Calculated properties

Cs2SiF6 (#225), at 2.5 gigapascals
functional: r²SCAN
remark: without LO-TO splitting
highest phonon wavenumber at q = 0 (without LO–TO splitting): 734 cm-1
lab value: Cs2SiF6 (Fm-3m) at ambient pressure: highest zone-centre phonon = 723 cm⁻¹ (powder, infrared absorption in Nujol mull)

SrCaZrMnO6 (#47)
functional: MACE-MPA-0 (machine-learned potential)
remark: without LO-TO splitting
highest phonon wavenumber at q = 0 (without LO–TO splitting): 777 cm-1

BaS (#194)
functional: GGA-PBE
remark: without LO-TO splitting
highest phonon wavenumber at q = 0 (without LO–TO splitting): 236 cm-1
lab value: BaS (Fm-3m): highest zone-centre phonon = 150 cm⁻¹ (infrared reflection TO mode)

PbZnTe2 (#156)
functional: rVV10
remark: without LO-TO splitting
highest phonon wavenumber at q = 0 (without LO–TO splitting): 165 cm-1

ordered AlAs0.5Sb0.5 (#160), (11-20) plane strained biaxially by -2%
functional: GGA-PBE
remark: without LO-TO splitting
highest phonon wavenumber at q = 0 (without LO–TO splitting): 361 cm-1

SiC7 (#215), (001) plane strained biaxially by +0.8%
functional: MEAM (force field)
remark: without LO-TO splitting
highest phonon wavenumber at q = 0 (without LO–TO splitting): 1122 cm-1

SrScGaO4 (#107)
functional: MACE-MPA-0 (machine-learned potential)
remark: without LO-TO splitting
highest phonon wavenumber at q = 0 (without LO–TO splitting): 721 cm-1

Ba2PbSnO6 (Fm-3m)
functional: GGA-PBEsol
remark: without LO-TO splitting
highest phonon wavenumber at q = 0 (without LO–TO splitting): 708 cm-1